Simulation summary

With HSE06, we obtain for SrSbO2Cl [P2_1/m] a volume per atom of 22 Å^3/atom.
Calculations on MgZnO2 [P3m1] (superlattice with a 1 + 1 repeat) with r²SCAN yield a K_0 of 137 GPa.
With HSEsol, we obtain for a 2D sheet of CaMgSbI (2L, θ = 180°, I atop Ca) a calculated direct gap E_g,dir of 2.718 eV.
With r²SCAN, we obtain for YLuBi2O8 [P-1] (superlattice with a 2 + 2 repeat) a heat of formation of -2.2 eV atom⁻¹.
Calculations on LiTlBr2Cl2 [Cm] (1 + 1 superlattice) with PET-OMat-S+D3(BJ) (machine-learned potential) yield a K_0 of 17 GPa.
With LDA, we obtain for LiNbRuPb [F-43m] an average electron effective mass of 0.40 mₑ.
With PET-MAD-S 1.6 (machine-learned potential), we obtain for aluminum diboride [P6/mmm] a volume per atom of 8 Å^3/atom.
With PBEsol, we obtain for Co3Ru3Al5Ge [Cmmm] (superlattice with a 2 + 2 repeat) a mean interatomic distance between ruthenium and its 8 nearest neighbouring atoms of 2.551 Å.
With HSE06+D3, we obtain for a sheet of ZrSeHI a lattice parameter a of 3.671 Å and a z_max − z_min of the atomic positions of 3.799 Å.
Calculations on Ni6SnSb [Fm-3m] (1 + 1 superlattice) with PBEsol yield a heat of formation of -0.2 eV atom⁻¹.
With r²SCAN, we obtain for Pt2Al [I4/mmm] a volume per atom of 15 Å^3/atom.
Calculations on Sc6Ru4FeCo [Pmmm] (1 + 1 superlattice) with HISS yield a calculated electronic band gap of 0.0 eV.
Calculations on HfTiIr2 [P4/mmm] (superlattice with a 1 + 1 repeat) with r²SCAN yield an average DOS within approximately ±0.4 eV of the Fermi level of 0.797 states/eV per atom.
Calculations on Sc4CoZnAl2 [R-3m] with PBEsol yield an average DOS within approximately ±0.4 eV of the Fermi level of 0.588 states/eV per atom, a spin polarization ratio near the Fermi energy of 10.07 % and a highest spin moment of any atom of 0.863 Bohr magnetons.
Experimentally, CaZrO3 (Pm-3m) has a volume of 12.99 Å³/atom (diffraction). Calculations on cubic calcium zirconate [Pm-3m] with AM05 yield a volume per atom of 14 Å^3/atom.
With PET-OMat-S (machine-learned potential), we obtain for ZrTaV2Ge2 [P4mm] a K_0 of 165 GPa.